Calculated properties

| crystal | space group | system | functional | result | experiment |
|---|---|---|---|---|---|
| orthorhombic Sr2CaWN4 | Pmn21 | substitutional tantalum impurity at the tungsten site (Ta_W), substituted fraction x = 1/4 | r²SCAN | lattice constant a 7.692 Å; lattice constant b 6.861 Å; lattice constant c 5.666 Å; mean distance from the doped site to its 4 nearest neighbours 1.954 Å; change in volume per atom 0.800 % | - |
| monoclinic MnPt5 | C2/m | - | r²SCAN | density of states within about 0.4 eV of the Fermi level 0.969 states/eV per atom; largest spin moment on one atom 4.171 μB | - |
| TiAu9 | C2/m | - | HSEsol | theoretical band gap 0.0 eV | - |
| orthorhombic Ba2AgGa3 | Fmmm | substitutional strontium impurity at the barium site (Sr_Ba) (next to 2 Ag and 10 Ga), substituted fraction x = 1/8 | r²SCAN | density of states within about 0.4 eV of the Fermi level 0.625 states/eV per atom | - |
| rhombohedral Mg2MoInO6 | R3 | substitutional lithium impurity at the magnesium site (Li_Mg) (site 1 of 2), substituted fraction x = 1/8 | r²SCAN | lattice constant a 5.224 Å; lattice constant c 14.05 Å; mean distance from the doped site to its 6 nearest neighbours 2.250 Å; change in volume per atom -0.117 % | - |
| tetragonal MgSc5Pt4(1 1 0) surface | P4/mmm | slab thickness = 9.4 Å | r²SCAN | mean distance to the nearest neighbour 2.740 Å; distance between the film's outermost nuclei 7.382 Å; shortest distance between two atoms 2.631 Å | - |
| rhombohedral W4Ni9(10-11) surface | R-3m | slab thickness = 11.8 Å | HSE06 | density of states within about 0.2 eV of the Fermi level 0.611 states/eV per atom | - |
| monoclinic Y2Ge2O7 (yttrium pyrogermanate) | C2/m | - | r²SCAN | volume 14 Å³/atom | Y2Ge2O7 (P41212): volume = 13.02 Å³/atom (diffraction) |
| orthorhombic PbGaBO4 | Pnma | - | N12-SX | theoretical widest gap near the Fermi level 4.461 eV; theoretical gap between filled and empty levels 4.461 eV | - |
| monoclinic La3Rh7Au2 | C2/m | neutral lanthanum on the gold site (La_Au), 36-atom host supercell | r²SCAN | mean outward shift of the defect site's first shell of neighbours 0.086 Å; largest shift of a host atom 0.287 Å | - |
| tetragonal Ti2SiAs3 | P-4m2 | - | optB86b-vdW | density of states within about 0.4 eV of the Fermi level 0.341 states/eV per atom | - |
| orthorhombic NbWRuCo5 | Pmm2 | neutral tungsten on the ruthenium site (W_Ru), 32-atom host supercell | HSE12s | density of states within about 0.4 eV of the Fermi level 0.370 states/eV per atom | - |